{"formula": "RbLiSnCl₆", "sg": "No. 149", "case": "at 2 GPa", "xc": "r²SCAN+D3(BJ)", "remark": "without LO-TO splitting", "top zone-centre optical mode [1/cm]": 342}
{"formula": "NiAs-type ScTe", "case": "[1-100] axis strained uniaxially by -1%", "xc": "r2SCAN", "cell length c [Å]": 6.958, "D_calc [g/cm^3]": 5.612, "mean nearest-neighbor separation [Å]": 2.941, "minimum distance from Sc to its nearest neighbors [Å]": 2.941, "d_max from Sc to its first coordination shell [Å]": 2.947, "average transverse strain [%]": 0.273, "measured": "unstrained ScTe (NiAs type, P63/mmc): a = 4.122, c = 6.735 Å; unstrained ScTe (hexagonal, P63/mmc): density = 5.65 g/cm³ (298 K)"}
{"formula": "InNbO₄", "sg": "No. 63", "xc": "r2SCAN", "average volume per atom [Å^3/atom]": 14.8, "measured": "InNbO4 (P2/c): volume = 11.96 Å³/atom (diffraction)"}
{"formula": "BaLaSn₂O₆", "sg": "No. 225", "xc": "r2SCAN", "D_calc [g/cm^3]": 6.966, "mean nearest-neighbor separation [Å]": 2.259, "lattice constant a [Å]": 8.346, "average Sn-site bond length (6 nearest neighbors) [Å]": 2.086}
{"formula": "chalcopyrite CuAlTe₂", "xc": "PET-OMat-S (machine-learned potential)", "average volume per atom [Å^3/atom]": 28.0}
{"formula": "ordered MoS₀.₅SeTe₀.₅", "sg": "No. 156", "xc": "HISS+SOC", "theoretical band gap [eV]": 0.00}
{"formula": "Rh₃Pt", "sg": "No. 221", "xc": "TM", "heat of formation [eV per atom]": -0.02}
{"formula": "Er₃InO", "sg": "No. 221", "case": "at the lattice parameters of Sc₃InO", "xc": "HSE06", "magnetic moment [μB per atom]": 1.84}
{"formula": "BeZnI₂Br₂", "sg": "No. 5", "xc": "rVV10", "bulk modulus K [GPa]": 12}
{"formula": "WCrSi₂C₄", "sg": "No. 156", "xc": "PBEsol", "shear sound speed (polycrystalline) [km/s]": 3.874, "Debye characteristic temperature from elastic data [K]": 581.0}
{"formula": "NiPt", "sg": "No. 166", "case": "biaxial ε∥ = +2.25%, (10-10) plane", "xc": "PBEsol", "magnetic moment [μB per atom]": 0.49, "measured": "unstrained NiPt (disordered, Fm-3m): saturation moment per atom = 0.25 μB (disordered, vibrating sample magnetometer)"}
{"formula": "Hf₂SnS₃Se₃", "sg": "No. 156", "xc": "optB88-vdW", "remark": "doubtful: it includes the strain energy of another functional's geometry", "heat of formation [eV per atom]": -1.16}
{"formula": "famatinite Cu₃SbS₄", "sg": "No. 121", "xc": "HSE06", "remark": "doubtful", "theoretical band gap [eV]": 0.46, "measured": "band gap = 0.74 eV (famatinite, 298 K)"}
{"formula": "InSiP", "sg": "No. 160", "xc": "DD-PBE0", "theoretical band gap [eV]": 1.24}
{"formula": "ordered Sc₂Si₀.₅Ge₀.₅S", "sg": "No. 119", "xc": "r2SCAN", "phonon-limited basal-plane resistivity at 300 K [μΩ-cm]": 25.40, "c-axis resistivity due to electron-phonon scattering at 300 K [μΩ-cm]": 23.46, "EPC constant λ": 0.140, "electron MFP at 300 K [nm]": 18.26}
{"formula": "YZr₂B₆", "sg": "No. 191", "xc": "PBEsol", "remark": "without LO-TO splitting", "top zone-centre optical mode [1/cm]": 780}
{"formula": "Na₂ScO₆Br", "sg": "No. 148", "case": "at the lattice parameters of Na₂ScO₆I", "xc": "r2SCAN", "remark": "without LO-TO splitting", "top zone-centre optical mode [1/cm]": 697}
{"formula": "Cu2ZnCdV2O8", "sg": "C2/m", "xc": "r²SCAN+D3(BJ)-ATM", "remark": "without LO-TO splitting", "top zone-centre optical mode [1/cm]": 846}
{"formula": "Ti₂TaW₅", "sg": "No. 12", "xc": "EAM (force field)", "lowest optical-branch frequency at the BZ center (negative for an imaginary mode) [1/cm]": 98.37}
{"formula": "BaSb₂Al₂O₇", "sg": "No. 155", "case": "[11-20] axis strained uniaxially by +1.2%", "xc": "PBEsol", "average volume per atom [Å^3/atom]": 17.1}
{"formula": "MgCo₃Mn₆O₁₆", "sg": "No. 156", "xc": "BEEF-vdW", "remark": "not the ground state", "largest single-site spin moment (m_max) [Bohr magnetons]": 2.715, "mixing energy relative to Mg₂Mn₃O₈ and Co₂Mn₃O₈ in the P63mc structure [meV/atom]": -2.652}
{"formula": "ordered Cd₀.₂₅Hg₀.₂₅Zn₀.₅O", "sg": "No. 160", "xc": "r2SCAN", "D_calc [g/cm^3]": 7.483, "mean nearest-neighbor separation [Å]": 2.032, "lattice constant a [Å]": 3.349, "cell length c [Å]": 34.81, "average O-site bond length (4 nearest neighbors) [Å]": 2.104}
{"formula": "AuInTe₂", "sg": "No. 1", "case": "biaxial ε∥ = +1.6%, (001) plane", "xc": "PBEsol", "lowest optical-branch frequency at the BZ center (negative for an imaginary mode) [1/cm]": 17.07}
{"formula": "ordered W₀.₇₅Mo₀.₂₅Ta₂", "sg": "No. 71", "case": "at 16 GPa", "xc": "HSE06", "theoretical band gap [eV]": 0.00}
{"formula": "MgIn₂GeO₆", "sg": "No. 148", "xc": "HSE06", "average volume per atom [Å^3/atom]": 10.9}
{"formula": "Ag2CdPbO4", "sg": "I-42m", "xc": "PBEsol+D3(BJ)", "theoretical band gap [eV]": 0.00}
{"formula": "CsTl2InBr4", "sg": "P2/m", "case": "on the lattice of RbTl2InBr4", "xc": "LDA", "theoretical band gap [eV]": 1.96}
{"formula": "BaGa₂O₄", "sg": "No. 4", "case": "at the lattice parameters of SrGa₂O₄", "xc": "r2SCAN", "lowest optical-branch frequency at the BZ center (negative for an imaginary mode) [1/cm]": 59.23, "mean clamped-ion dielectric constant": 3.312, "mean long-wavelength refractive index": 1.820}
{"formula": "Ta4AlW5", "sg": "P4/mmm", "xc": "EAM (force field)", "remark": "without LO-TO splitting", "top zone-centre optical mode [1/cm]": 267}
{"formula": "ordered Mg₀.₅Zn₀.₅Se₀.₂₅Te₀.₇₅", "sg": "No. 115", "xc": "HLE16", "theoretical lowest direct bandgap [eV]": 2.558}
{"formula": "SrZn₂Cl₂F₄", "sg": "No. 8", "xc": "r2SCAN", "largest normal-mode wavenumber at the simulation cell's Brillouin-zone center [1/cm]": 427.9}
{"formula": "ordered CGe₀.₅Si₃.₅", "sg": "No. 44", "xc": "rev-vdW-DF2", "average volume per atom [Å^3/atom]": 16.3}